First-principles data

Q: What does TPSS give for Fe2CaSi2 in I4/mmm (-2% strain applied along the [100] axis)?
A: The D(E) averaged from about 0.2 eV below to about 0.2 eV above EF is 0.704 states/eV per atom, the spin polarization P close to the Fermi level is -40.37 % and the maximum local spin moment is 1.651 μ_B.

Q: What does HSE06 give for Rb2TeBr6 in I4/m?
A: The calculated band gap is 2.83 eV.
Experimentally, Rb2TeBr6 (Fm-3m) has a band gap of 2.19 eV (experimental optical value tabulated in a review).

Q: What does HSE06 give for Al7Pt in Fmmm?
A: The D(E) averaged from about 0.2 eV below to about 0.2 eV above EF is 0.297 states/eV per atom.

Q: What does r2SCAN+rVV10+SOC give for ordered LaSe0.5S0.5At in Cm (remark: doubtful: it includes the strain energy of another functional's geometry)?
A: The ΔH_mix relative to LaSAt (R-3m) and LaSeAt (R-3m) is 11.58 meV/atom.